Formula, Space group, Case, Method, Remark, Result, measured
FeCoGa, I4mm, -, r²SCAN, doubtful, V/N 12.2 Å³/atom, -
In2MgNiRh4, P4/mmm, "point defect Ni_{Mg}[0], 32-atom host supercell, chemical potentials taken from the elemental phases", GGA-PBEsol, -, defect formation energy 1.76 eV, -
(110) CuHfZr2 surface, P4/mmm, t_film = 6.7 Å, HISS, doubtful: it includes the strain energy of another functional's geometry, γ_surf 1.83 J/m^2, -
HfSe4Te, C2/m, -, rVV10, -, calculated largest energy gap near the Fermi level 0.503 eV; calculated ε(lowest unoccupied) − ε(highest occupied) 0.503 eV, -
(001) Si6TaV2 surface, C222, t_film = 12.8 Å, r2SCAN+SOC, -, WF 4.30 eV, -
(0001) Nb3Ta4 surface, R-3m, t_film = 13.2 Å, HSE, -, WF 3.93 eV, -
O4SnSr2, P4_2/ncm, "vanadium-on-Sn substitution, substitution level 1/4", PBEsol+U, doubtful, calculated largest energy gap near the Fermi level 2.182 eV, "undoped O4SnSr2 (Cmce): optical gap 4.6 eV (roughly, at an unstated temperature, by optical absorption)"
Ni5Al2Ge, C2/m, "Zn substituting for Al, 1 in 8", HSE, -, density of states within about 0.4 eV of the Fermi energy 0.318 states/eV per atom, -
Hf2Zr2Al3, P6/mmm, "Ta substituting for Zr, 1 in 12", r2SCAN+SOC, doubtful: it includes the strain energy of another functional's geometry, substitution energy E_sub 0.76 eV, -
(110) AlNbO4 surface, C2/c, t_film = 8.6 Å, HSE, -, electron affinity (EA) 3.38 eV, -
(100) AgBaCuSb2 surface, P4/nmm, t_film = 4.7 Å, GGA-PBEsol, -, WF 3.68 eV, -
HfZrAu2Ge4, P4mm, "Ga substituting for Ge (next to 4 Au and 4 Hf), 1 in 16", vdW-DF3-opt1, -, density of states within about 0.4 eV of the Fermi energy 0.442 states/eV per atom, -
(11-20) Au2CuSn3 surface, P6_322, t_film = 7.4 Å, r2SCAN+D3(BJ), -, WF 4.36 eV, -
HfMn2O8W, Cmmm, -, PET-OMat-S (machine-learned potential), not the ground state, V/N 12.0 Å³/atom, -
V3W3Cr2, -, "(010) film, about 8 Å thick ({110} on the underlying tetragonal axes), with Mo for the outermost V", HSE, -, calculated electronic band gap 0.00 eV, -
Ni4Rh, I4/mmm, -, r²SCAN, doubtful, single-crystal elastic constant C44 151.2 GPa; Poisson's ratio (Hill) 0.288; polycrystalline longitudinal elastic wave velocity v_l 6.095 km s⁻¹; transverse elastic wave velocity in the polycrystal 3.324 km s⁻¹; Debye temperature (elastic) 491.3 K, -
(110) Co4Zn surface, I4/m, t_film = 3.9 Å, HSE, doubtful: it includes the strain energy of another functional's geometry, γ_surf 2.04 J/m^2, -
InNTi2 MAX phase, -, -, DFT-LDA, doubtful: it includes the strain energy of another functional's geometry, formation energy from the elements -1.47 eV per atom, -
Ba2S4SeSi, Cm, -, HSE, -, calculated electronic band gap 2.08 eV, -
Al4Cu5, I4/mmm, -, EAM (force field), -, compression modulus 168 GPa, -
SrScCuTe3, P21/m, "(010) surface, 6.3 Å film", MS1, -, electron affinity (EA) 3.63 eV, -
Cu10Sn3, P63/m, "Mn substituting for Cu (site 1 of 4), 1 in 20", r²SCAN, -, substitution energy E_sub 0.11 eV, -
MgO4V2, I4_1/amd, "point defect Nb_{Mg}, substitution level 1/4", GGA-PBEsol, "not the ground state; doubtful: the cells may differ in a second way, such as a distortion that only some of them made, so their differences needn't come from the stated change", substitution energy E_sub 3.57 eV, -
(100) AuGaMg2Sr surface, I4mm, t_film = 4.4 Å, HSEsol, doubtful: it includes the strain energy of another functional's geometry, γ_surf 0.85 J/m^2, -